DFT results

Compound, Space group, expt., Method, Result
CeSbTe, P4/nmm, -, r2SCAN+rVV10, bulk modulus K 59 GPa
Zr4CuSi4, C2/m, -, DFT-r2SCAN, ε2 at 0.5 eV excluding the intraband (Drude) term 26; ε2 at 0.75 eV excluding the intraband (Drude) term 33; ε2 at 1 eV excluding the intraband (Drude) term 34; ε2 at 1.25 eV excluding the intraband (Drude) term 29; ε2 at 1.5 eV excluding the intraband (Drude) term 25; ε2 at 2 eV excluding the intraband (Drude) term 19
FeAlTeO6, P-31c, -, r2SCAN+U, magnetization M 0.00 μB/atom
LiEu2Ge3, Pnnm, "volume = 24.29 Å³/atom (293 K, diffraction)", DFT-r2SCAN, V/N 23.4 Å³/atom
Rb2CdSnBr6, R-3, -, r2SCAN+rVV10, number of electrons in occupied 5p states per Sn atom 1.5; number of electrons in occupied 4p states per Br atom 5.6; centroid of the occupied Br 4p PDOS (E_VBM = 0) -2.34 eV
Ca3Mg8Zn3, Immm, -, DFT-r2SCAN, formation enthalpy -0.05 eV/atom
ε-Ag2V4O11, -, -, DFT-r2SCAN, bulk modulus K 90 GPa
Sc6Si2SbSe3, C2/m, -, DFT-r2SCAN, real dielectric function ε1(633 nm) 3.6; imaginary part of the relative permittivity at 633 nm 14
Ba2Cu7(AsO4)6, P-1, -, DFT-r2SCAN, theoretical minimum direct band gap 1.17 eV
Cr2Pd4Cu3, C2/m, -, DFT-r2SCAN, V/N 13.8 Å³/atom
LiTl2AlCl6, Fm-3m, -, DFT-r2SCAN, electron band mass 0.44 m₀
Be3Mn4Ge3O12Se, P-43n, -, r2SCAN+U, B/G ratio 2.83; P-wave velocity VP 6.43 km s⁻¹; transverse sound velocity 3.15 km s⁻¹; average elastic wave velocity vm 3.54 km s⁻¹; Debye temperature TD 443 K; minimum lattice thermal conductivity κ_min 1.3 W m-1 K-1